Simulation summary

When Sb2Se2Te (R3m, No. 160) is calculated with PBE+D3(BJ), the cell parameter a is 4.107 angstrom, the unit cell dimension c is 28.60 angstrom, the D_calc is 6.308 g/cm^3, the average distance from each atom to its closest neighbor is 2.909 angstrom and the average interlayer distance d is 9.534 angstrom. As measured, it has a = 4.112, c = 29.495 Å (diffraction).

When IrMoO5 (Pm) is calculated with PBEsol, the cell parameter a is 3.906 angstrom, the b-axis length is 3.755 angstrom, the unit cell dimension c is 6.471 angstrom, the D_calc is 6.756 g/cm^3, the average distance from each atom to its closest neighbor is 1.883 angstrom and the average distance from Mo to its 6 nearest neighbors is 1.930 angstrom.

We ran rev-vdW-DF2 on Sc2MnGeTe5 (P3m1, No. 156) and found that its cell parameter a is 4.125 angstrom and its unit cell dimension c is 16.94 angstrom.

We ran r2SCAN+D3(BJ) on HfTaS2Te2 (P2/m) and found that its cell parameter a is 6.277 angstrom, its b-axis length is 3.615 angstrom, its unit cell dimension c is 6.559 angstrom, its D_calc is 7.622 g/cm^3, its average distance from each atom to its closest neighbor is 2.594 angstrom and its β (conventional cell) is 96.53 degrees.

We ran PBE on substitutional Sn on the Ga site (SnGa) (site 1 of 3) in Ga3AlO6 (Cm, No. 8) (16.7% Sn doping) and found that its cell parameter a is 12.56 angstrom, its b-axis length is 3.101 angstrom, its unit cell dimension c is 5.949 angstrom, its mean dopant–neighbour distance over the 6 closest atoms is 2.151 angstrom and its ΔV_atom/V_atom is 6.104 %.

When WMo3Se4Te4 (P-6m2, No. 187) is calculated with rev-vdW-DF2, the cell parameter a is 3.419 angstrom and the unit cell dimension c is 27.08 angstrom.

When substitutional P on the S site (PS) (site 3 of 4) in Cu5ZnS4Te2 (P3m1, No. 156) (8.33% P doping) is calculated with PBE+D3(BJ), the cell parameter a is 3.776 angstrom, the mean dopant–neighbour distance over the 4 closest atoms is 2.205 angstrom and the ΔV_atom/V_atom is -0.386 %.

When substitutional Zn on the Ga site (ZnGa) in HfZrAuGa3 (R3m, No. 160) (1 out of 12) is calculated with PBE, the cell parameter a is 5.321 angstrom, the unit cell dimension c is 13.02 angstrom, the mean dopant–neighbour distance over the 6 closest atoms is 2.618 angstrom and the ΔV_atom/V_atom is -0.279 %.

We ran r²SCAN on substitutional Br on the Se site (BrSe) in a sheet of In2SeS (1 out of 9) and found that its cell parameter a is 3.977 angstrom, its out-of-plane distance between the outermost atoms is 5.268 angstrom, its mean dopant–neighbour distance over the 3 closest atoms is 2.828 angstrom and its relative change in area per atom is 0.881 %.

We ran LDA on a (001)-cut slab of titanium(IV) oxide (TiO2) (with a thickness of about 9 Å) and found that its cell parameter a is 4.543 angstrom, its average distance from each atom to its closest neighbor is 1.795 angstrom and its out-of-plane distance between the outermost atoms is 7.505 angstrom.

We ran PBE on LaMn2Ir2As12 (C2/m, No. 12) and found that its cell parameter a is 12.06 angstrom, its b-axis length is 8.544 angstrom, its unit cell dimension c is 8.524 angstrom, its D_calc is 8.186 g/cm^3, its average distance from each atom to its closest neighbor is 2.448 angstrom and its β (conventional cell) is 134.9 degrees.

When SnSi3 (P3m1) is calculated with PBE, the cell parameter a is 4.054 angstrom and the unit cell dimension c is 6.727 angstrom.

We ran PBEsol on substitutional Mn on the Cr site (MnCr) in MnP-type chromium(III) phosphide (1 out of 16) and found that its cell parameter a is 5.279 angstrom, its b-axis length is 3.011 angstrom, its unit cell dimension c is 5.885 angstrom, its mean dopant–neighbour distance over the 6 closest atoms is 2.309 angstrom and its ΔV_atom/V_atom is -0.307 %.

We ran PBEsol on substitutional Ge on the Al site (GeAl) (site 2 of 2) in GaAl3As4 (P-3m1, No. 164) (1 out of 12) and found that its cell parameter a is 3.731 angstrom, its unit cell dimension c is 12.21 angstrom, its mean dopant–neighbour distance over the 6 closest atoms is 2.671 angstrom and its ΔV_atom/V_atom is 0.652 %.

We ran PBEsol on substitutional Ga on the Sn site (GaSn) in SnSi5C6 (R3, No. 146) (1 out of 4) and found that its cell parameter a is 5.444 angstrom, its unit cell dimension c is 15.48 angstrom, its mean dopant–neighbour distance over the 4 closest atoms is 2.017 angstrom and its ΔV_atom/V_atom is -1.100 %.

When WTa2 (Fmmm) is calculated with PBEsol, the cell parameter a is 3.216 angstrom, the b-axis length is 4.615 angstrom, the unit cell dimension c is 13.63 angstrom, the D_calc is 17.91 g/cm^3, the average distance from each atom to its closest neighbor is 2.751 angstrom and the shortest interatomic distance is 2.751 angstrom.

We ran PBE+D3(BJ) on Bi substituting for Te in Ga2TeSe (P-6m2) (1 in 8) and found that its cell parameter a is 3.925 angstrom, its unit cell dimension c is 16.31 angstrom, its mean dopant–neighbour distance over the 3 closest atoms is 2.740 angstrom and its ΔV_atom/V_atom is -0.116 %.

When substitutional C on the N site (CN) in Mn3SnN (R-3m, No. 166) (1 out of 6) is calculated with PBE, the cell parameter a is 5.535 angstrom, the unit cell dimension c is 7.076 angstrom, the mean dopant–neighbour distance over the 6 closest atoms is 1.997 angstrom and the ΔV_atom/V_atom is -0.660 %.

When LuCu5 (I-4m2, No. 119) (with -2% equibiaxial strain applied parallel to (001)) is calculated with PBEsol, the cell parameter a is 4.776 angstrom and the unit cell dimension c is 6.998 angstrom.

When substitutional B on the Si site (BSi) (next to 1 Si and 3 Sn) in SnGe7Si4 (P3m1, No. 156) (1 out of 12) is calculated with r²SCAN, the cell parameter a is 3.952 angstrom, the unit cell dimension c is 19.69 angstrom, the mean dopant–neighbour distance over the 4 closest atoms is 2.205 angstrom and the ΔV_atom/V_atom is -2.400 %.

When substitutional Sb on the Ge site (SbGe) (site 1 of 2) in SnGeC2 (P3m1, No. 156) (12.5% Sb doping) is calculated with PBE, the cell parameter a is 3.462 angstrom, the unit cell dimension c is 11.26 angstrom, the mean dopant–neighbour distance over the 4 closest atoms is 2.177 angstrom and the ΔV_atom/V_atom is 2.001 %.

We ran PBEsol on substitutional Pb on the In site (PbIn) (site 1 of 2) in InSc2N3 (Amm2, No. 38) (1 out of 4) and found that its cell parameter a is 4.589 angstrom, its b-axis length is 3.750 angstrom, its unit cell dimension c is 19.50 angstrom, its mean dopant–neighbour distance over the 5 closest atoms is 2.310 angstrom and its ΔV_atom/V_atom is 2.242 %.

We ran PBE on substitutional C on the B site (CB) in dicobalt boride (Co2B) (I4/mcm, No. 140) (12.5% C doping) and found that its cell parameter a is 4.931 angstrom, its unit cell dimension c is 4.277 angstrom, its mean dopant–neighbour distance over the 10 closest atoms is 2.124 angstrom and its ΔV_atom/V_atom is -0.190 %.

We ran PBE on Bi substituting for Ge (3-fold site) in GeSiCSn (R3m) (1 in 8) and found that its cell parameter a is 3.794 angstrom, its unit cell dimension c is 37.99 angstrom, its mean dopant–neighbour distance over the 3 closest atoms is 2.625 angstrom and its ΔV_atom/V_atom is 3.690 %.

When Pd substituting for Au in YAu4Ag (F-43m) (1 in 16) is calculated with PBEsol, the cell parameter a is 7.676 angstrom, the mean dopant–neighbour distance over the 6 closest atoms is 2.693 angstrom and the ΔV_atom/V_atom is -0.625 %.

When substitutional Ga on the Si site (GaSi) in E-phase TiNiSi (12.5% Ga doping) is calculated with PBEsol, the cell parameter a is 6.106 angstrom, the b-axis length is 3.636 angstrom, the unit cell dimension c is 6.980 angstrom, the mean dopant–neighbour distance over the 9 closest atoms is 2.504 angstrom and the ΔV_atom/V_atom is 0.875 %.

When Si substituting for Al (next to 6 Al, 2 Cu and 3 Ni) in NiCuAl3 (P3m1) (1 in 18) is calculated with PBE, the cell parameter a is 4.105 angstrom, the unit cell dimension c is 4.899 angstrom, the mean dopant–neighbour distance over the 11 closest atoms is 2.655 angstrom and the ΔV_atom/V_atom is -0.665 %.

We ran PBEsol on CoAgCu (P3m1, No. 156) (remark: not the ground state) and found that its cell parameter a is 2.639 angstrom, its unit cell dimension c is 6.454 angstrom, its D_calc is 9.824 g/cm^3, its average distance from each atom to its closest neighbor is 2.531 angstrom and its shortest interatomic distance is 2.477 angstrom.

We ran PBE on InGaAl2Sb4 (P1, No. 1) and found that its cell parameter a is 4.468 angstrom, its b-axis length is 7.735 angstrom and its unit cell dimension c is 7.750 angstrom.

We ran LDA on bct carbon (I4/mmm, No. 139) and found that its cell parameter a is 4.324 angstrom, its unit cell dimension c is 2.481 angstrom, its D_calc is 3.440 g/cm^3, its average distance from each atom to its closest neighbor is 1.505 angstrom and its minimum interatomic distance excluding H atoms is 1.505 angstrom. When C (phase not stated) is measured, the density is 3.51 g/cm³.

We ran r²SCAN on metallic silver (Ag) (R-3m, No. 166) and found that its cell parameter a is 2.908 angstrom and its unit cell dimension c is 21.32 angstrom.

We ran PBE on caesium iodide (CsI) (Fm-3m, No. 225) and found that its cell parameter a is 7.861 angstrom, its D_calc is 3.553 g/cm^3, its average distance from each atom to its closest neighbor is 3.930 angstrom and its shortest interatomic distance is 3.930 angstrom. As measured, it has a = 7.66 Å (β, rock-salt). As measured, CsI (cubic, Pm-3m) has a density of 4.51 g/cm³ (298 K).